Calculated properties

Zr2TaMoC4 [C2/m] ((100) in-plane biaxial strain of -3%) was studied in r2SCAN, where its computed band gap equals 0.00 eV.
Within PBEsol, InGa6As7 [R3m] is found to have an E_form of -0.28 eV atom⁻¹.
Within PBEsol, Be2CrCo [Fm-3m] (remark: without LO-TO splitting) is found to have a maximum zone-center phonon frequency (no LO-TO splitting) of 562 cm^-1.
A sheet of Hf3TiSe8 (+1% uniaxial strain in its plane, at right angles to a shortest lattice vector, other dimensions held) was studied in rev-vdW-DF2, where its computed band gap equals 0.21 eV.
LiH2N [P42/ncm] was studied in PBE+D3, where its cell volume per atom equals 6.9 Å^3/atom. In the lab, LiH2N (I-4) shows a volume of 8.15 Å³/atom (diffraction).
Within PBE, Al2O3 (aluminium oxide) [R3m] (uniaxial strain ε = +1.5% along [11-20]) is found to have an a-axis length of 3.028 Å, a c-axis lattice parameter of 17.47 Å, a volumetric mass density of 3.621 g/cm^3, an avg. NN distance r_NN of 1.877 Å, a shortest O nearest-neighbour distance of 1.757 Å and a longest O bond length in the first coordination shell of 2.025 Å. As measured, unstrained Al2O3 (hexagonal, R-3c) has a density of 3970 kg/m³.
In2Ga2N3Sb [Amm2] was studied in r2SCAN, where its DOS near E_F (about ±0.2 eV) equals 0.185 states/eV per atom.
Within PBE+D3(BJ), WVS4 [P-6m2] is found to have a net magnetization of 0.13 Bohr magnetons per atom.